## monoclinic LaInCu2Te4 in P2/m, using the YInCu2Te4 cell parameters
DFT-r2SCAN results
strong optical absorption onset E_onset at 10 μm⁻¹: 1.382 eV
optical reflectance for 589 nm light: 36.48 %
index of refraction at 589 nm: 3.642
Im(ñ) at 589 nm: 1.178
index of refraction at 193 nm: 1.486
Im(ñ) at 193 nm: 1.947

## trigonal calcium borophosphate (CaBPO5) in P3_221
TASK results
harmonic average of the effective mass of holes over crystal directions: 1.365 m₀

## monoclinic CaTiGe2O7 in C2, -0.5% (001) biaxial strain
rigid-ion Morse (force field) results
V/N: 13 A^3/atom

## trigonal MgZn2O3 in P-3m1, +1.6% biaxial strain in (0001), no Poisson relaxation
DFT-r2SCAN results
E_strain: 6.334 meV atom⁻¹
mean biaxial stress (tension positive): 6.519 GPa

## CaAu2Se2 in P-3m1
PET-OMAD-S (machine-learned potential) results
ΔEf: -0.6 eV/atom

## RuI3 in P-31m
r2SCAN+rVV10 results
a: 6.806 Å
lattice constant c: 6.467 Å
mass density: 6.168 g/cm^3
average nearest-neighbor distance ⟨dNN⟩: 2.679 Å
lab value: RuI3 (hexagonal, P63/mcm): density = 6 g/cm³ (298 K)

## Mg3Zn3Se5Te in P3m1, on the lattice of Cd3Zn3Se5Te
DFT-HSE06 results
strong optical absorption onset E_onset at 10 μm⁻¹: 3.632 eV
optical reflectance for 589 nm light: 17.84 %
index of refraction at 589 nm: 2.462
Im(ñ) at 589 nm: 0.014
index of refraction at 193 nm: 2.269
Im(ñ) at 193 nm: 1.765

## rhombohedral Pb2LaTaO6 in R-3
SOGGA results
incompressibility: 106 GPa

## monoclinic CuCdAlSe3 in Cm
DFT-PBEsol results
remark: doubtful: the gap is so narrow that the bands may be inverted
electron band mass: 0.06 m₀

## tetragonal YAu4Li2 in I4/mmm
PET-OMAD-S (machine-learned potential) results
stiffness matrix element C44: 14.26 GPa
Poisson's ratio νH in the Hill approximation: 0.384
speed of sound (longitudinal, polycrystalline): 3.198 km/s
S-wave velocity of the polycrystalline material: 1.386 km/s
θD^el: 178.8 K

## hexagonal ordered Y2In0.5Ga0.5N in P-6m2
DFT-PBEsol results
stiffness matrix element C33: 166.8 GPa
stiffness matrix element C44: 51.31 GPa
Poisson's ratio νH in the Hill approximation: 0.262
speed of sound (longitudinal, polycrystalline): 5.249 km/s
S-wave velocity of the polycrystalline material: 2.983 km/s
θD^el: 364.1 K

## monoclinic LaPdAl in C2/m
MACE-MPA-0 (machine-learned potential) results
incompressibility: 57 GPa

## rhombohedral lithium azide (LiN3) in R-3m
HSEsol results
electron band mass: 1.50 m₀

## trigonal CaSn2Te3 in P-3m1, -2% (0001) biaxial strain
BEEF-vdW results
theoretical E_gap: 0.8 eV

## orthorhombic ordered Au2Cd0.5Hg0.5Br4 in Amm2
optB88-vdW results
remark: doubtful: it relaxed to a cell whose proportions differ from the given one's by over 8%
electron band mass: 0.33 m₀

## trigonal BaRuPtO6 in P312
DFT-r2SCAN results
V/N: 15 A^3/atom

## tetragonal germanium(IV) sulfide (GeS2) in I-42d, uniaxial strain ∥ [001]: -1.5%
PET-OMat-S (machine-learned potential) results
E_strain: 0.233 meV atom⁻¹
uniaxial tensile stress (negative in compression): -0.201 GPa

## tetragonal Na2Sc2As2O in I4/mmm, uniaxial strain ∥ [001]: +2.4%
DFT-PBEsol results
mean density of states in a window of roughly ±0.2 eV centred on EF: 0.099 states/eV per atom
E_strain: 2.254 meV atom⁻¹
uniaxial tensile stress (negative in compression): 1.596 GPa

## monoclinic Pd6Au5In in P2/m, using the Pd6Au5Ag cell parameters
MACE-MPA-0 (machine-learned potential) results
incompressibility: 143 GPa

## monoclinic Nb2Mo3Se10 in Cm, -3.6% (001) biaxial strain
OFR2 results
theoretical E_gap: 0.0 eV

## MoTaS4 in Pmmn
r2SCAN+D3(BJ) results
incompressibility: 58 GPa

## monoclinic NiAg2 in C2/m, under 16 GPa
WC results
theoretical E_gap: 0.0 eV

## beta-chromium heminitride
OFR2 results
ΔEf: -0.4 eV/atom
lab value: formation enthalpy = -129 kJ/mol, or -0.446 eV/atom

## rhombohedral SrGeH6 in R-3m
PET-MAD-S 1.6 (machine-learned potential) results
stiffness matrix element C44: 9.61 GPa
Poisson's ratio νH in the Hill approximation: 0.279
speed of sound (longitudinal, polycrystalline): 4.447 km/s
S-wave velocity of the polycrystalline material: 2.462 km/s
θD^el: 372.9 K

## Cs2AlInC4O12 in P-1
DFT-HSE06 results
mass density: 3.765 g/cm^3
average nearest-neighbor distance ⟨dNN⟩: 1.526 Å
a: 4.848 Å
cell length b: 7.457 Å
lattice constant c: 8.495 Å
mean distance d_avg of the 6 nearest atoms from the In site: 2.142 Å

## trigonal MgTiN2 in P3m1
DFT-r2SCAN results
remark: doubtful
harmonic average of the effective mass of holes over crystal directions: 0.521 m₀

## CsCl-type RhIn, +3% (001) biaxial strain
DFT-r2SCAN results
V/N: 17 A^3/atom
lab value: unstrained RhIn (Pm-3m): volume = 16.32 Å³/atom (diffraction)

## rhombohedral Ti2Co3Cu in R-3m
DFT (LDA) results
magnetic moment: 0.2 μ_B/atom

## Ba2TlSbO6 in R-3
DFT (LDA) results
remark: doubtful: the cell is unstable against strain in DFT
stiffness matrix element C11: 137.9 GPa
stiffness matrix element C12: 177.5 GPa
stiffness matrix element C13: 90.59 GPa
stiffness matrix element C33: 209.9 GPa
stiffness matrix element C44: -6.16 GPa

## triclinic C10H24Cu2N4O8 in P-1
r2SCAN+D4 results
remark: not the ground state
maximum site-projected spin moment: 0.639 Bohr magnetons

## tetragonal Au2CuPbTe4 in I-42m
OFR2 results
V/N: 30 A^3/atom

## trigonal SrInVF6 in P312
DFT-r2SCAN results
magnetic moment: 0.2 μ_B/atom